First-principles data

PET-MAD-S 1.6 (machine-learned potential) run on AgCuPd₃Sb (Pmma, no. 51), superlattice with 2/2 periodicity finished: volume = 15.9 Å³ per atom
HSE03 run on CoRuIrMgC (Pmm2, no. 25), superlattice with 2/2 periodicity finished: calculated band gap = 0.00 eV
r2SCAN run on CoVSiGe (Pmm2, no. 25), superlattice with 1/1 periodicity finished: volume = 12.8 Å³ per atom
r2SCAN run on MoP (P6₃/mmc, no. 194) finished: lattice constant a = 3.229 Å, lattice constant c = 6.399 Å, density = 7.295 g/cm³, mean distance to the nearest neighbour = 2.457 Å, mean distance from Mo to its 6 nearest neighbours = 2.457 Å; vs lab value: MoP (P-6m2): density = 7.34 g/cm³
LDA run on CoIrWMo (P4/mmm, no. 123), superlattice with 1/1 periodicity finished: density of states within about 0.4 eV of the Fermi level = 0.690 states/eV per atom
vdW-DF2 run on Cu2AgIn (Pmmn) finished: calculated band gap = 0.00 eV
PBEsol run on CuNaBrI (P3m1, no. 156) finished: formation energy = -0.88 eV per atom
PBEsol run on CuRuMg₂ (P4/mmm, no. 123) finished: formation energy = 0.04 eV per atom
MACE-MPA-0 (machine-learned potential) run on cubic NbBaO₃ finished: volume = 14.3 Å³ per atom; vs lab value: volume = 13.18 Å³/atom (diffraction)
PBEsol run on Y4CdAuZn2 (P2/m), 2 + 2 superlattice finished: formation energy = -0.49 eV per atom
r2SCAN run on AgCuRh₂Zr₈ (Pmma, no. 51), superlattice with 2/2 periodicity finished: density = 7.758 g/cm³, mean distance to the nearest neighbour = 2.857 Å, lattice constant a = 10.86 Å, lattice constant b = 4.681 Å, lattice constant c = 9.326 Å, mean distance from Cu to its 8 nearest neighbours = 2.851 Å
PET-OMAD-S (machine-learned potential) run on Sc3Zr (P21/m) finished: volume = 23.2 Å³ per atom
r2SCAN run on Sr2MgZnN (P4/mmm) finished: calculated band gap = 0.00 eV
PET-OMat-S (machine-learned potential) run on PtFe₂Nb (P4/mmm, no. 123) finished: formation energy = -0.26 eV per atom
HSE06 run on Pd2AlGa (P4/mmm), 3 + 3 superlattice finished: formation energy = -0.90 eV per atom
HSE06 run on Pt₂CoMn (P4/mmm, no. 123) (remark: not the ground state; doubtful: it includes the strain energy of another functional's geometry) finished: formation energy = -0.57 eV per atom
PBEsol run on PbSnCdCa₄ (R-3m, no. 166), superlattice with 2/2 periodicity finished: density of states within about 0.4 eV of the Fermi level = 0.280 states/eV per atom
r2SCAN+D3(BJ) run on SiGeS₄ (P2₁, no. 4) finished: electron effective mass = 0.97 electron masses
PBEsol run on CsCl-type CdNd finished: volume = 27.6 Å³ per atom
optB86b-vdW run on Ti₂SiGe (Pmc2₁, no. 26), superlattice with 1/1 periodicity finished: density of states within about 0.4 eV of the Fermi level = 0.431 states/eV per atom
r2SCAN run on Sn2Pb2SSeTe2 (R-3m), 4 + 4 superlattice finished: volume = 30.1 Å³ per atom
PBEsol run on Au (P6/mmm) finished: density of states within about 0.4 eV of the Fermi level = 0.271 states/eV per atom
AM05 run on RuC₂ (Pmmn, no. 59) (remark: doubtful: it includes the strain energy of another functional's geometry) finished: formation energy = 0.57 eV per atom
PBEsol run on GaTaNb (P6₃/mmc, no. 194) finished: formation energy = -0.20 eV per atom
TM run on ReNdGe (P4/nmm, no. 129) (remark: doubtful) finished: density of states within about 0.4 eV of the Fermi level = 1.601 states/eV per atom
r2SCAN run on GaInCu₂O₄ (R-3m, no. 166), superlattice with 1/1 periodicity finished: formation energy = -1.36 eV per atom
HSE06 run on Ba2CuAgSb2 (P-6m2), 1 + 1 superlattice finished: electron effective mass = 0.27 electron masses
PET-MAD-S 1.6 (machine-learned potential) run on TiZrSi (P4/nmm, no. 129), superlattice with 1/1 periodicity finished: bulk modulus = 114 GPa
SCAN run on Hf2Sn2S2Se5Te (P3m1), 2 + 2 superlattice finished: density of states within about 0.4 eV of the Fermi level = 0.124 states/eV per atom
PET-OMat-S (machine-learned potential) run on CuZr₄P (P4/mcc, no. 124) finished: formation energy = -0.56 eV per atom
optPBE-vdW run on Mo₂BC₂ (Imm2, no. 44) finished: formation energy = 0.22 eV per atom
r2SCAN run on SiP, sheet, two layers, turned 180°, P over Si finished: calculated band gap = 1.23 eV